crystal & symmetry & method & result & lab value \\
\hline
LaAlSi & No. 187 & r²SCAN & mass per unit volume 4.65 g/cm^3; cohesive energy 4.80 eV atom⁻¹; N(E$_F$) 0.228 per eV per atom & - \\
Sr$_2$ZnGe$_2$O$_7$ melilite & - & r²SCAN & cell volume per atom 14.8 A^3/atom & volume = 14.84 Å³/atom (diffraction) \\